Calculated properties

| compound | symmetry | system | functional | remark | result | measured |
|---|---|---|---|---|---|---|
| Ge3Sn | P21/m | -0.8% biaxial strain in the (001) plane | PBEsol | - | D(E) averaged from about 0.2 eV below to about 0.2 eV above EF 0.149 states/eV per atom; E(ε) − E(0) 1.271 meV per atom; average in-plane stress (tensile positive) -0.940 GPa | - |
| ordered In0.5Ga0.5Se | P3m1 | uniaxial [11-20] strain of +1.5% | rev-vdW-DF2 | - | mean ε_trans -0.388 % | - |
| WSeTe | P-3m1 | P-3m1 atomic arrangement with 0% mixed pairs | r²SCAN | doubtful: it includes the strain energy of another functional's geometry | E − E(P-6m2 order, 0% unlike pairs) 0.180 meV per atom | - |
| SnPBr | P3m1 | 0.5 GPa | r²SCAN+rVV10 | without LO-TO splitting | ω_max(Γ) 319 cm-1 | - |
| Cu2AlGaO4 | P-3m1 | - | PBE | - | incompressibility 159 GPa | - |
| CoPt2Fe | Pmmm | - | PBE | - | enthalpy of formation -0.2 eV per atom | - |
| hcp Fe | P63/mmc | - | PBE | - | mean atomic volume 10 Å3/atom | Fe (Im-3m): volume 11.64 Å³/atom (10 K, diffraction) |
| Mn6Zn2BN | P4/mmm | - | MACE-MPA-0 (machine-learned potential) | - | incompressibility 138 GPa | - |